Calculated properties

Formula & Symmetry & Method & Result & measured \\
\hline
Li2RbCsO2 & Immm & r²SCAN & net moment 0.00 μB/atom & - \\
InS2H & R3m & r²SCAN & calculated band gap 2.48 eV & - \\
Co2Ca3O6 & C2/m & HSE & calculated least direct gap 3.91 eV & Co2Ca3O6 (R-3c): band gap 1.55 eV (film, 100 nm, optical absorption) \\
In3NaO2F6 & P-3m1 & r²SCAN & calculated least direct gap 3.50 eV & - \\